- Lu2Ni3Si5 [Ibam], +2% uniaxial strain along [010]: PBE V/N 14.8 Å³ per atom
- SiO2 [P6222], +1.2% biaxial strain in the (0001) plane: non-SCC DFTB (tight binding) V/N 13.1 Å³ per atom; vs observed: unstrained SiO2 (P6222): volume 13.23 Å³/atom (diffraction)
- In2Ga2AlAs5 [R3m], +2% biaxial strain in the (0001) plane: PBE (remark: doubtful: so small a gap may close between the k-points) calculated band gap Eg 0.02 eV
- CaAgNiP2 [I-4m2]: PBE (remark: doubtful: it includes the strain energy of another functional's geometry) enthalpy of formation -0.51 eV per atom
- CrB-type calcium monosilicide, under uniaxial strain of -2% in the [010] direction: PBE a-axis length 4.569 Å, cell parameter along the b axis 10.55 Å, c lattice constant 3.916 Å, crystallographic density Dx 2.399 g/cc, average distance from each atom to its closest neighbor 2.762 Å, shortest bond length from Ca to its first coordination sphere 3.073 Å; vs observed: CaSi (Cmcm): a = 4.59, b = 10.795, c = 3.91 Å (diffraction, on the paper's own axes); unstrained CaSi (orthorhombic, Cmcm): density 2.39 g/cm³ (298 K)
- Sn2S3Se [Cm], Cm chemical order, 33% hetero-pairs: LDA (remark: doubtful: it includes the strain energy of another functional's geometry) enthalpy of formation -0.47 eV per atom
- CoCuSi2 [Pmc21], (001) plane strained biaxially by +1%: MACE-MPA-0 (machine-learned potential) V/N 12.4 Å³ per atom
- GaInSb2 [C2/m]: PBEsol density of electronic states g(E) within roughly 0.2 eV on either side of the Fermi level 0.419 states/eV per atom, mean Fermi velocity ⟨vF⟩ 9.537 10⁵ m/s
- SrMgHfTiO6 [F-43m]: PBEsol a-axis length 7.907 Å, crystallographic density Dx 5.835 g/cc, average distance from each atom to its closest neighbor 2.110 Å, shortest bond length from O to its first coordination sphere 1.926 Å, longest O–neighbour distance in the first coordination sphere 2.028 Å
- MnRuCo2Ni4 [Pmm2]: PBEsol (remark: doubtful) total magnetic moment per atom 0.84 Bohr magnetons per atom
- PbGe2Se3 [Immm]: r²SCAN crystallographic density Dx 6.601 g/cc, average distance from each atom to its closest neighbor 2.823 Å, a-axis length 4.086 Å, cell parameter along the b axis 5.845 Å, c lattice constant 12.41 Å, mean Se-site bond distance (CN = 6) 2.916 Å
- Ag3Cu3Sn2 [Pmm2], at 10 GPa: AM05 density of electronic states g(E) within roughly 0.2 eV on either side of the Fermi level 0.254 states/eV per atom
- AuAlPCl [R3m]: PBE+D3(BJ) a-axis length 3.668 Å, c lattice constant 19.76 Å, crystallographic density Dx 6.281 g/cc, average distance from each atom to its closest neighbor 2.501 Å
- AuCuSb [Pmm2], (001) plane strained biaxially by -1.5%: PBEsol calculated band gap Eg 0.00 eV
- Pt2SSe3 [Cm]: PBE (remark: doubtful: it includes the strain energy of another functional's geometry) enthalpy of formation -0.37 eV per atom
- Na3CaYSe4 [P-43m]: PBE enthalpy of formation -1.33 eV per atom
- magnesium germanium nitride (MgGeN2) [P3m1], (0001) plane strained biaxially by +0.5%: PBE strain energy 0.480 meV atom⁻¹, mean in-plane stress σ∥ (positive = tensile) 1.457 GPa
- Zn2SSe [P-4m2]: revPBE (remark: without LO-TO splitting) highest phonon wavenumber at q = 0 (without LO–TO splitting) 263 1/cm
- Ba2TiSnO6 [P4/mmm], (001) plane strained biaxially by +3%: PBEsol (remark: doubtful) strain energy 21.54 meV atom⁻¹
- hafnium(IV) silicate (HfSiO4) [I-4m2], with the lattice vectors of HfTiO4: PBE lowest Γ-point phonon frequency excluding acoustic modes (imaginary reported as negative) -264.4 1/cm, mean electronic dielectric constant ε∞ 4.002; vs observed: unstrained HfSiO4 (phase not stated): electronic permittivity 3.8
- MgAuSn [F-43m], with the lattice vectors of MgCuSn: PBE (remark: without LO-TO splitting) highest phonon wavenumber at q = 0 (without LO–TO splitting) 250 1/cm
- LiAgMgTe2 [C2/m]: PBEsol enthalpy of formation -0.33 eV per atom
- Pt3Ni2Ge2Si3 [Cmmm]: PBE density of electronic states g(E) within roughly 0.2 eV on either side of the Fermi level 0.410 states/eV per atom
- Pt3SSe5 [P3m1], +3% biaxial strain in the (0001) plane: PBE+D3(BJ) εzz (z normal to the (0001) plane) -3.918 %